HfAg3NaS4 (No. 215) / DFT-PBEsol / a-axis lattice constant: 6.017 Å / density ρ: 4.980 g/cc / average nearest-neighbor distance: 2.494 Å
HgAg2GeSOTe2 (No. 1), -1% isotropic strain within the (001) plane / DFT-PBEsol / a-axis lattice constant: 5.141 Å / lattice parameter b: 5.885 Å / c lattice constant: 6.930 Å / density ρ: 7.162 g/cc / average nearest-neighbor distance: 2.291 Å / d_min(Ag–first shell): 2.418 Å
η-AuSn4 (Ccce) / DFT (r2SCAN) / a-axis lattice constant: 6.587 Å / lattice parameter b: 11.91 Å / c lattice constant: 6.488 Å / density ρ: 8.765 g/cc / average nearest-neighbor distance: 2.893 Å; vs experiment: a = 6.516 Å (298 K, Bond X-ray diffractometry, on the paper's own axes); AuSn4 (Aea2): density 8.931 g/cm³ (297.8 K, specific gravity of alloy at this composition)
SrRuO3 (P63mc), at 10 GPa / DFT (r2SCAN) / a-axis lattice constant: 5.334 Å / c lattice constant: 4.952 Å / density ρ: 6.443 g/cc / average nearest-neighbor distance: 2.101 Å / d_min(Ru–first shell): 1.965 Å / longest Ru bond length in the first coordination shell: 1.981 Å; vs experiment: SrRuO3 (orthorhombic, Pnma) at ambient pressure: density 6.484 g/cm³
rock-salt GeSe (Fm-3m) / DFT (r2SCAN) / a-axis lattice constant: 5.616 Å / density ρ: 5.684 g/cc / average nearest-neighbor distance: 2.808 Å; vs experiment: a = 5.73 Å (high-temperature cubic B1); GeSe (Pnma): density 5.6 g/cm³
CoHf4Zr (No. 123), -1.2% [001] uniaxial strain / DFT (r2SCAN) / a-axis lattice constant: 3.185 Å / c lattice constant: 11.81 Å / density ρ: 11.97 g/cc / average nearest-neighbor distance: 2.920 Å / d_min(Zr–first shell): 3.185 Å / longest Zr bond length in the first coordination shell: 3.199 Å
AlGa4As5 (No. 82) / DFT (r2SCAN) / a-axis lattice constant: 8.965 Å / c lattice constant: 5.669 Å / density ρ: 4.961 g/cc / average nearest-neighbor distance: 2.454 Å / d_min(Al–first shell): 2.454 Å / longest Al bond length in the first coordination shell: 2.454 Å
scheelite-type yttrium vanadate, at 3 gigapascals / hybrid DFT (HSE06) / a-axis lattice constant: 4.992 Å / c lattice constant: 11.11 Å / density ρ: 4.891 g/cc / average nearest-neighbor distance: 1.814 Å / d_min(O–first shell): 1.709 Å / longest O bond length in the first coordination shell: 1.709 Å; vs experiment: YVO4 (I41/a) at ambient pressure: a = 5.032, c = 11.233 Å (powder, synchrotron X-ray diffraction); YVO4 (I41/amd) at ambient pressure: density 4.22 g/cm³ (298 K)
tungsten(IV) sulfide (WS2) (No. 187) / HSE06+D3 / a-axis lattice constant: 3.143 Å / c lattice constant: 6.788 Å / density ρ: 7.091 g/cc / average nearest-neighbor distance: 2.391 Å / d_min(W–first shell): 2.391 Å / longest W bond length in the first coordination shell: 2.391 Å; vs experiment: WS2 (tungstenite, hexagonal, P63/mmc): density 7.5 g/cm³ (283 K)
Ni3Fe4Pt (No. 5), +4.5% [100] uniaxial strain / DFT-PBEsol / a-axis lattice constant: 5.296 Å / lattice parameter b: 10.19 Å / c lattice constant: 4.341 Å / density ρ: 10.56 g/cc / average nearest-neighbor distance: 2.465 Å / d_min(Pt–first shell): 2.538 Å
AlIn7Sb8 (No. 38) / DFT (r2SCAN) / a-axis lattice constant: 9.204 Å / lattice parameter b: 9.208 Å / c lattice constant: 12.99 Å / density ρ: 5.446 g/cc / average nearest-neighbor distance: 2.784 Å
CaV2O5 (Pmmn) / DFT (r2SCAN) (remark: not the ground state) / a-axis lattice constant: 3.577 Å / lattice parameter b: 11.30 Å / c lattice constant: 4.961 Å / density ρ: 3.674 g/cc / average nearest-neighbor distance: 1.846 Å; vs experiment: a = 3.6 Å (X-ray diffraction, on the paper's own axes)
Pt5Ir (No. 12), at 4 gigapascals / DFT (r2SCAN) / a-axis lattice constant: 9.146 Å / lattice parameter b: 2.765 Å / c lattice constant: 7.814 Å / density ρ: 21.68 g/cc / average nearest-neighbor distance: 2.730 Å / d_min(Pt–first shell): 2.716 Å
La2AlSi (Amm2), -3% biaxial strain in the (010) plane / DFT (r2SCAN) / a-axis lattice constant: 6.744 Å / lattice parameter b: 4.763 Å / c lattice constant: 13.18 Å / density ρ: 5.223 g/cc / average nearest-neighbor distance: 2.849 Å / d_min(Al–first shell): 2.574 Å
Cu3Ni2Co2 (No. 44), -1% [001] uniaxial strain / DFT (r2SCAN) / a-axis lattice constant: 2.468 Å / lattice parameter b: 3.669 Å / c lattice constant: 16.98 Å / density ρ: 9.197 g/cc / average nearest-neighbor distance: 2.418 Å / d_min(Cu–first shell): 2.402 Å
BiLa3Se2 (No. 164) / DFT (r2SCAN) / a-axis lattice constant: 4.457 Å / c lattice constant: 10.84 Å / density ρ: 6.978 g/cc / average nearest-neighbor distance: 3.118 Å / d_min(Bi–first shell): 3.255 Å / longest Bi bond length in the first coordination shell: 3.255 Å
cyclooctasulfur oxide (S8O) (No. 29), at 6 gigapascals / r2SCAN+D3(BJ) / a-axis lattice constant: 12.12 Å / lattice parameter b: 7.569 Å / c lattice constant: 7.188 Å / density ρ: 2.744 g/cc / average nearest-neighbor distance: 1.884 Å / d_min(S–first shell): 1.484 Å; vs experiment: S8O (Pca21): a = 13.197, b = 7.973, c = 8.096 Å (diffraction, on the paper's own axes); S8O (Pca21) at ambient pressure: density 2.13 g/cm³
Sn6Ru5Co (No. 12) / DFT-PBEsol / a-axis lattice constant: 10.87 Å / lattice parameter b: 8.630 Å / c lattice constant: 5.443 Å / density ρ: 9.341 g/cc / average nearest-neighbor distance: 2.657 Å / conventional-cell β: 117.3 degrees
BiGd4SbS4 (No. 123) / DFT-PBEsol / a-axis lattice constant: 4.392 Å / c lattice constant: 13.68 Å / density ρ: 6.845 g/cc / average nearest-neighbor distance: 2.851 Å
GaIn3As2Sb2 (No. 38), +2% isotropic strain within the (010) plane / DFT (r2SCAN) / a-axis lattice constant: 4.482 Å / lattice parameter b: 8.723 Å / c lattice constant: 12.73 Å / density ρ: 5.389 g/cc / average nearest-neighbor distance: 2.657 Å / d_min(In–first shell): 2.659 Å
TiCaCl6 (No. 148) / hybrid DFT (HSE06) / a-axis lattice constant: 6.410 Å / c lattice constant: 17.51 Å / density ρ: 2.404 g/cc / average nearest-neighbor distance: 2.392 Å
scandium sesquiselenide (Sc2Se3) (No. 70), +3% [001] uniaxial strain / DFT (r2SCAN) / a-axis lattice constant: 7.660 Å / lattice parameter b: 10.85 Å / c lattice constant: 23.80 Å / density ρ: 4.388 g/cc / average nearest-neighbor distance: 2.694 Å / d_min(Se–first shell): 2.685 Å; vs experiment: Sc2Se3 (Fddd): a = 7.668, b = 10.846 Å (diffraction cell quoted from ICSD 651804, on the paper's own axes); unstrained Sc2Se3 (Sc2S3 type, orthorhombic, Fddd): density 4.55 g/cm³ (298 K)
V2AgScO7 (No. 5) / hybrid DFT (HSE06) / a-axis lattice constant: 7.325 Å / lattice parameter b: 8.652 Å / c lattice constant: 4.944 Å / density ρ: 3.999 g/cc / average nearest-neighbor distance: 1.789 Å / conventional-cell β: 103.6 degrees
Sn2InAu9 (No. 187), -1.5% isotropic strain within the (0001) plane / DFT (r2SCAN) / a-axis lattice constant: 3.538 Å / c lattice constant: 22.76 Å / density ρ: 14.30 g/cc / average nearest-neighbor distance: 2.782 Å / d_min(Sn–first shell): 2.804 Å / longest Sn bond length in the first coordination shell: 2.807 Å
Al2MnV (No. 123), -3% isotropic strain within the (001) plane / DFT-PBEsol / a-axis lattice constant: 2.610 Å / c lattice constant: 7.703 Å / density ρ: 5.057 g/cc / average nearest-neighbor distance: 2.601 Å / d_min(Mn–first shell): 2.598 Å / longest Mn bond length in the first coordination shell: 2.610 Å
Cr5MgSe8 (No. 216) / DFT-PBEsol / a-axis lattice constant: 10.53 Å / density ρ: 5.218 g/cc / average nearest-neighbor distance: 2.486 Å
Mn6Si3Ge (R3m), at 3 GPa / DFT-PBEsol / a-axis lattice constant: 4.889 Å / c lattice constant: 17.77 Å / density ρ: 6.588 g/cc / average nearest-neighbor distance: 2.410 Å / d_min(Si–first shell): 2.395 Å / longest Si bond length in the first coordination shell: 2.458 Å
Co3Mn8Nb (No. 156) / DFT-PBEsol / a-axis lattice constant: 4.558 Å / c lattice constant: 7.433 Å / density ρ: 8.807 g/cc / average nearest-neighbor distance: 2.333 Å
In4AlPAs4 (Cm), +1% biaxial strain in the (001) plane / DFT (r2SCAN) / a-axis lattice constant: 14.16 Å / lattice parameter b: 4.261 Å / c lattice constant: 10.35 Å / density ρ: 5.035 g/cc / average nearest-neighbor distance: 2.557 Å / d_min(P–first shell): 2.460 Å
magnesium telluride (MgTe) (No. 136) / hybrid DFT (HSE06) / a-axis lattice constant: 7.798 Å / c lattice constant: 4.626 Å / density ρ: 3.587 g/cc / average nearest-neighbor distance: 2.779 Å / d_min(Mg–first shell): 2.779 Å / longest Mg bond length in the first coordination shell: 2.814 Å; vs experiment: MgTe (wurtzite, P63mc): density 3.85 g/cm³
awaruite (FeNi3) / DFT (r2SCAN) / a-axis lattice constant: 3.514 Å / density ρ: 8.876 g/cc / average nearest-neighbor distance: 2.485 Å / d_min(Ni–first shell): 2.485 Å / longest Ni bond length in the first coordination shell: 2.485 Å; vs experiment: a = 3.545 Å (AuCu3 I type (L1_2))
InNiRhMg (No. 216) / DFT (r2SCAN) / a-axis lattice constant: 6.222 Å / density ρ: 8.293 g/cc / average nearest-neighbor distance: 2.694 Å